Nb5As6 (P-6m2) by r2SCAN -> volume per atom 18.3 Å³ per atom
Fe<sub>11</sub>Ge<sub>12</sub>Mn<sub>9</sub> (C2/m) by r2SCAN -> volume per atom 13.8 Å³ per atom
Ga<sub>2</sub>O<sub>3</sub> (gallium oxide) (P-3m1) by r2SCAN+rVV10 -> volume per atom 10.8 Å³ per atom [experiment: Ga2O3 (C2/m): volume = 10.44 Å³/atom (273 K, diffraction)]
LaCo4Zn (Cmmm) by r2SCAN -> volume per atom 15.3 Å³ per atom